Calculated properties

MgLaRu (P31m), neutral Ru vacancy (next to 6 La and 3 Mg), 27-atom cell by r2SCAN+D3(BJ)-ATM -> density of states within about 0.4 eV of the Fermi level 0.540 states/eV per atom
ThCr2Si2-type BaRu₂As₂, neutral ruthenium vacancy (V_Ru), 25-site supercell, all Δμ = 0 relative to the elemental phases by DFT-PBEsol -> formation energy 1.16 eV
RuIr₃ (C2/m), indium at the iridium position (In_Ir) (site 3 of 3), substitution level 1/24 by DFT (r2SCAN) -> density of states within about 0.4 eV of the Fermi level 0.863 states/eV per atom
Zr₂PtSi₂ (P4/mbm) by r2SCAN+SOC -> density of states within about 0.2 eV of the Fermi level 0.437 states/eV per atom
(010) CdZnSeTe surface (Cc), 8.6 Å thin film by optB88-vdW -> ionization energy 5.66 eV
HgSe (Pmn2₁) by DFT (LDA) (remark: doubtful: it includes the strain energy of another functional's geometry) -> formation energy -0.11 eV per atom; vs lab value: HgSe (sphalerite, F-43m): formation enthalpy = -58.6 kJ/mol
Mn₂IrSi (F-43m) by SevenNet-l3i5 (machine-learned potential) -> shear modulus (Hill average) 15.11 GPa, Young's modulus (Hill average) 44.35 GPa, elastic constant C11 241.8 GPa, elastic constant C12 225.3 GPa, elastic constant C44 22.60 GPa, Poisson's ratio (Hill average) 0.468
TaAu₄ (I4/m) by DFT-PBEsol -> calculated band gap 0.00 eV
(0001) Rh₂Pt surface (P-3m1), 6.6 Å thin film by HSE03+SOC -> calculated band gap 0.00 eV
Mg₆InGa₅ (C2/m) by DFT-PBEsol (remark: without LO-TO splitting) -> highest zone-center phonon 257 cm⁻¹
chalcopyrite CuInTe₂, bismuth at the tellurium position (Bi_Te), x_Bi = 12.5% by DFT (r2SCAN) -> lattice constant a 6.227 Å, lattice constant c 12.60 Å, mean distance from the doped site to its 4 nearest neighbours 2.747 Å, change in volume per atom 0.699 %
beta-ZnP₂, bromine at the zinc position (Br_Zn) (site 1 of 2), substitution level 1/16 by sX-LDA -> calculated widest gap near the Fermi level 0.909 eV, calculated gap between filled and empty levels 0.000 eV; vs lab value: undoped ZnP2 (P21/c): band gap = 1.6 eV (a direct gap, at an unstated temperature, from exciton absorption spectra)
Pt₂AgGa₂ (P4/mbm), neutral platinum on the silver site (Pt_Ag), 30-site supercell, all Δμ = 0 relative to the elemental phases by PET-OMAD-S (machine-learned potential) -> formation energy -0.08 eV
CaZn4Al2 (I4/mmm), (101) surface, 4.1 Å film by optB88-vdW (remark: doubtful) -> work function 4.60 eV
MgPt₂Al (I4/mmm), neutral aluminum vacancy (V_Al), cell size N_atoms = 32 by optB88-vdW -> density of states within about 0.4 eV of the Fermi level 0.235 states/eV per atom
Pt₂GeBi (Pbcm) by DFT-PBEsol -> lowest optical phonon at the zone centre (negative if imaginary) 25.50 cm⁻¹
BaCaRu₂O₈ (R-3) by r2SCAN+D3(BJ)-ATM -> largest spin moment on one atom 0.920 μB
BaAg₂SiSe₂Te₂ (Fmm2) by hybrid DFT (HSE06) -> volume 29.5 Å³ per atom
Al₅B₂₀C₂N₂₃ (P1), distant pair by DFT (LDA) (remark: doubtful: the moment doesn't fit the electron count, so bands are partly filled on this k-mesh) -> net spin moment of the cell 0.973 μB, largest spin moment on one atom 0.249 μB
NaGeP (P3m1), neutral interstitial krypton (Krᵢ), 72-site supercell, all Δμ = 0 relative to the elemental phases by BEEF-vdW (remark: doubtful: it includes the strain energy of another functional's geometry) -> formation energy 3.00 eV
YAuBi₂ (P4/mmm), indium at the bismuth position (In_Bi), substitution level 1/16 by DFT (r2SCAN) -> density of states within about 0.4 eV of the Fermi level 0.430 states/eV per atom
Al7As5Sb2 (Imm2) by SevenNet-l3i5+D3(BJ) (machine-learned potential) -> bulk modulus 65 GPa
Rb₂Cd₂OSe₂ (C2/m) by DFT-PBEsol -> hole mass (harmonic mean over directions) 0.537 m_e, shear modulus (Hill average) 13.90 GPa, Young's modulus (Hill average) 35.34 GPa, Poisson's ratio (Hill average) 0.272, longitudinal speed of sound in a polycrystal 2.945 km/s
(10-10) MgYPd surface (P-62m), 19.2 Å thin film by DFT-PBEsol -> density of states within about 0.2 eV of the Fermi level 0.815 states/eV per atom